Simulation summary

PBEsol gives BaIn<sub>2</sub>Ga<sub>2</sub> intermetallic in I4/mmm (+3.6% biaxial strain in (110), no Poisson relaxation) a lowest zone-center optical phonon frequency (negative if imaginary) of 42.59 1/cm.
PBEsol+DMFT gives SrTiPt2Al in I-4m2 a theoretical bandgap energy of 0.00 eV.
HSE06 gives Fe2Co2PtNi in P4/mmm a theoretical bandgap energy of 0.00 eV.
LDA gives Li2Tl2STe3 in C2 (+1% biaxial strain in the (001) plane) a theoretical E<sub>g</sub>^dir of 0.555 eV.
LDA (VWN) gives Co2FeAl in Fm-3m (-2% biaxial strain in the (001) plane) an electronic density of states near the Fermi level (within about 0.2 eV) of 0.422 states/eV per atom, an average electron speed at the Fermi level of 4.288 10⁵ m/s, a spin polarization near the Fermi level of 6.36 % and a maximum atom-resolved spin moment of 2.634 μ_B. As measured, CoFe0.5Al0.5 (Pm-3m) has an ordered moment of 2.68 μB (film, 10 nm, for Fe, 300 K, XMCD sum rules).
r2SCAN predicts that Sn3Si5GeC3 in Cm (+3% biaxial strain in the (001) plane, other dimensions held) has a strain energy of 25.27 meV atom⁻¹ and an avg. in-plane stress (+ = tension) of 6.889 GPa.
PBEsol+D3(BJ) gives the rubidium potassium sulfide RbKS in Pnma (remark: doubtful: it includes the strain energy of another functional's geometry) an E<sub>f</sub> of -1.20 eV atom⁻¹.
SevenNet-0 (machine-learned potential) predicts that Nb<sub>8</sub>AsP<sub>7</sub> in Cmm2 (under 12 GPa) (remark: without LO-TO splitting) has an ω<sub>max</sub>(Γ) of 372 1/cm.
HSE06 gives Nb<sub>2</sub>In intermetallic in I4/mmm an electronic density of states near the Fermi level (within about 0.2 eV) of 0.500 states/eV per atom, an average electron speed at the Fermi level of 5.189 10⁵ m/s, a G<sub>VRH</sub> of 81.01 GPa, an isotropic Young's modulus in the Voigt–Reuss–Hill (VRH) scheme of 204.7 GPa, an elastic modulus C<sub>11</sub> of 229.0 GPa and an elastic modulus C<sub>12</sub> of 138.0 GPa.
LDA predicts that the mercury boride Hg<sub>2</sub>B in P-3m1 has an electronic density of states near the Fermi level (within about 0.2 eV) of 0.356 states/eV per atom.
HSE06 predicts that Hf<sub>3</sub>RhCu<sub>2</sub> intermetallic in P4/mmm has an E<sub>f</sub> of -0.36 eV atom⁻¹.
PBEsol predicts that NbRu5 in P-62m has a V/N of 14.0 A^3/atom.
LDA predicts that HfIr3 in Pm-3m (+1.5% shear strain between [001] and [110]) has an electronic density of states near the Fermi level (within about 0.2 eV) of 0.716 states/eV per atom and an average electron speed at the Fermi level of 4.964 10⁵ m/s.
PBEsol predicts that Nb1 Ru6 Si4 W1 in I4/mmm (+1% uniaxial deformation along [001]) has an a of 4.065 Å, a length of lattice vector c of 19.17 Å, a crystal density of 10.44 g/cc, an average nearest-neighbor distance of 2.524 Å, a minimum first-shell distance around Nb of 2.774 Å and a distance from Nb to its farthest first-shell neighbor of 3.269 Å.
r2SCAN gives the aluminum selenide Al<sub>2</sub>Se<sub>5</sub> in I4/m an a of 7.428 Å, a length of lattice vector c of 6.403 Å, a crystal density of 4.219 g/cc, an average nearest-neighbor distance of 2.453 Å, a minimum first-shell distance around Al of 2.416 Å and a distance from Al to its farthest first-shell neighbor of 2.416 Å.
PBEsol gives TiCu<sub>3</sub> intermetallic in P6<sub>3</sub>/mmc a V/N of 12.6 A^3/atom.
PBEsol predicts that ZnNbPt<sub>2</sub> intermetallic in P4/mmm (remark: without LO-TO splitting) has an ω<sub>max</sub>(Γ) of 234 1/cm.
PBEsol predicts that the strontium yttrium scandium telluride SrYScTe<sub>4</sub> in P2/m (+2.4% biaxial strain in (001), no Poisson relaxation) (remark: without LO-TO splitting) has an ω<sub>max</sub>(Γ) of 211 1/cm.
PET-OMAD-S (machine-learned potential) gives Sb2O5 in Fdd2 (-1% biaxial strain in the (001) plane) a strain energy of 0.785 meV atom⁻¹ and an avg. in-plane stress (+ = tension) of -0.876 GPa.
r²SCAN+D3(BJ) gives Au2CuPS4 in I-4 (remark: doubtful) a direction-averaged optical dielectric constant of 10.71 and a n<sub>avg</sub> (long-wavelength limit, mean over directions) of 3.272.
PBEsol predicts that CoCu<sub>5</sub> intermetallic in P4/mmm has a V/N of 11.2 A^3/atom.
LDA predicts that ZrNiAgAl intermetallic in P-3m1 has a theoretical bandgap energy of 0.00 eV.
r2SCAN gives Mg3ZnO4 in Pmmm (-2% uniaxial strain along [010]) a V/N of 9.3 A^3/atom.
r2SCAN gives RuZnGaAl in F-43m an electronic density of states near the Fermi level (within about 0.2 eV) of 0.475 states/eV per atom, an average electron speed at the Fermi level of 6.142 10⁵ m/s, a Drude plasma energy ħω_p averaged over directions of 6.172 eV and a direction-averaged ρλ of 8.788 10⁻¹⁶ Ω m².
r2SCAN gives Cs2PtF4Cl2 in I4/mmm (-1% uniaxial strain along [001]) a strain averaged over the two transverse directions of 0.141 %.
OFR2 predicts that BaMgAu<sub>2</sub>Sn intermetallic in I-4m2 has an E<sub>f</sub> of -0.64 eV atom⁻¹.
WC predicts that CoPd<sub>2</sub>Al<sub>3</sub> intermetallic in P4/mmm has a magnetization M of 0.07 μ_B/atom.
r2SCAN predicts that the rubidium gallium chloride RbGaCl<sub>3</sub> in C2/m has a hole conductivity effective mass (directional harmonic mean) of 2.702 m0.
r2SCAN gives Al<sub>6</sub>As<sub>5</sub>Sb in P-4m2 an E<sub>f</sub> of -0.55 eV atom⁻¹.
r2SCAN gives tetragonal RbK2TaSe4 in I-42m, #121 a CBM effective mass of 1.05 m0.
PET-OMat-S+D3(BJ) (machine-learned potential) predicts that Al<sub>2</sub>Te<sub>2</sub>BrI in Cm has a K<sub>0</sub> of 14 GPa.
PET-OMat-S (machine-learned potential) predicts that YTiRh<sub>2</sub> intermetallic in P4/mmm has an elastic modulus C<sub>44</sub> of 38.68 GPa, a VRH Poisson's ratio of 0.345, a polycrystalline P-wave velocity of 4.903 km/s, a polycrystalline transverse sound velocity of 2.382 km/s and a θ<sub>D</sub> from the mean sound velocity of 306.8 K.